We ran PET-OMAD-S (machine-learned potential) on ordered CdS0.8Se0.2 (Cm) (remark: without LO-TO splitting) and found that its ω_max(Γ) is 289 cm-1.
When GeZr2O6 (Immm) is calculated with DFT (PBE) (remark: without LO-TO splitting), the ω_max(Γ) is 640 cm-1.
We ran PET-OMat-S (machine-learned potential) on Zr4CAs4 (I4/mmm) (-1.2% (001) biaxial strain) (remark: without LO-TO splitting) and found that its ω_max(Γ) is 314 cm-1.
We ran optB88-vdW on Sr2RuSnO6 (I4/m) (P = 2.5 GPa) and found that its density of states within about 0.2 eV of the Fermi energy is 0.507 states/eV per atom, its spin polarization near EF is -99.73 % and its maximum local spin moment is 1.375 μ_B.
When cadmium tetraphosphide (P41212) is calculated with DFT-LDA, the mh* (harmonic average over directions) is 1.058 m_0.
We ran DFT (PBE) on CaNi2Ga2Al (Cmcm) and found that its volume is 17 A^3/atom.
When SnO2 (P3121) (at 5 GPa) is calculated with PET-OMat-S (machine-learned potential), the volume is 14 A^3/atom. In experiments on SnO2 (P42/mnm) at ambient pressure, the volume is 11.97 Å³/atom (diffraction).
We ran DFT (PBE) on InSc3O6 (Cm) (+3.6% (010) biaxial strain) and found that its length of lattice vector a is 12.43 angstrom, its b-axis length is 3.146 angstrom, its lattice parameter c is 7.089 angstrom, its ρ_calc is 4.320 g/cm3, its average nearest-neighbor distance ⟨dNN⟩ is 2.087 angstrom and its minimum first-shell coordination distance d_min of O is 2.024 angstrom.
We ran DFT-LDA on W2Ge3C5 (I-4m2) and found that its volume is 12 A^3/atom.
We ran r2SCAN meta-GGA on CoNi2Cu (P2/m) (remark: doubtful: it includes the strain energy of another functional's geometry) and found that its formation energy is 0.1 eV/atom.
When Lu3NiGa5 (P-62m) is calculated with MS2, the computed band gap is 0.0 eV.
When ScInO3 (R3c) (-1.5% (10-10) biaxial strain) is calculated with TPSS, the computed direct band gap is 3.057 eV.
When FeCo7 (P-6m2) (+0.8% (0001) biaxial strain) is calculated with SevenNet-l3i5 (machine-learned potential), the strain energy is 1.185 meV/atom and the average in-plane stress (σxx + σyy)/2 (tensile > 0) is 2.235 GPa.
When Hf2ZrSnS8 (R3m) is calculated with SevenNet-l3i5 (machine-learned potential) (remark: without LO-TO splitting), the ω_max(Γ) is 337 cm-1.
When ZrMoSe2Te2 (Cm) (-1% uniaxial strain along [001]) is calculated with PBE+D3(BJ), the maximum first-shell bond length around selenium is 2.630 angstrom and the average transverse strain is 0.275 %.
We ran PBE+D3(BJ) on Mg2SnTe3 (Immm) and found that its volume is 28 A^3/atom.
When Ba2CaMoO6 (Fm-3m) is calculated with DFT (PBE), the computed direct band gap is 2.161 eV.
We ran r2SCAN meta-GGA on WMo6C7 (P-6m2) (+1.6% (11-20) biaxial strain, out-of-plane dimension fixed) and found that its density of states within about 0.4 eV of the Fermi energy is 0.204 states/eV per atom, its strain energy is 14.86 meV/atom and its average in-plane stress (σxx + σyy)/2 (tensile > 0) is 14.02 GPa.
When rock-salt titanium nitride (Fm-3m) is calculated with DFT (PBE), the volume is 10 A^3/atom. As measured, TiN (Fm-3m) has a volume of 9.51 Å³/atom (diffraction).
We ran DFT (PBEsol) on InBNP (P3m1) and found that its formation energy is -0.2 eV/atom.
We ran DFT (PBEsol) on anatase TiO2 (I41/amd) (at 9 GPa) (remark: without LO-TO splitting) and found that its ω_max(Γ) is 653 cm-1. As measured, TiO2 (anatase, I41/amd) at ambient pressure has a highest zone-centre phonon of 639 cm⁻¹ (powder, Raman).
We ran CHGNet 0.3.0 (machine-learned potential) on CrNbTe2O10 (P4) (remark: without LO-TO splitting) and found that its ω_max(Γ) is 1144 cm-1.
When Ti2MoN3 (Immm) (P = 4 GPa) is calculated with MACE-MPA-0 (machine-learned potential), the volume is 10 A^3/atom.
When calcium metaantimonate (P-31m) (in the PbSb2O6 lattice) is calculated with r2SCAN meta-GGA, the ε(0) is 12.
We ran HSE06@PBE on cubic gallium phosphide (+2.4% (001) biaxial strain) and found that its computed band gap is 1.9 eV. When unstrained GaP (zincblende, F-43m) is measured, the band gap is 2.3 eV (300 K).
When NaAgNb2O6 (R3) is calculated with WC (remark: doubtful), the electron band mass is 0.78 m_0.
When LiMg14Sn (Amm2) is calculated with DFT (PBEsol), the length of lattice vector a is 10.19 angstrom, the b-axis length is 6.338 angstrom, the lattice parameter c is 10.99 angstrom, the ρ_calc is 2.180 g/cm3 and the average nearest-neighbor distance ⟨dNN⟩ is 3.122 angstrom.
When m-hafnium oxide is calculated with DFT (PBE), the formation energy is -3.6 eV/atom. Experiment gives HfO2 (P21/c) a formation enthalpy of -1113 kJ/mol (monoclinic, 298 K).
When ScNbC2 (R-3m) (-3% (11-20) biaxial strain, out-of-plane dimension fixed) is calculated with DFT (PBEsol), the density of states within about 0.2 eV of the Fermi energy is 0.154 states/eV per atom, the Fermi velocity averaged over the Fermi surface is 5.290 10⁵ m/s, the strain energy is 41.17 meV/atom and the average in-plane stress (σxx + σyy)/2 (tensile > 0) is -20.25 GPa.
We ran DFT (PBEsol) on IrPt3Si4 (Pm) and found that its density of states within about 0.2 eV of the Fermi energy is 0.229 states/eV per atom.
We ran GFN1-xTB (tight binding) on ordered Ge0.5Si2.5N4 (I-4) (+1.5% (001) biaxial strain) (remark: doubtful) and found that its mh* (harmonic average over directions) is 2.533 m_0.
When ordered MgZr0.5Ti0.5O3 (P4/mmm) is calculated with DFT (PBEsol), the formation energy is -2.5 eV/atom.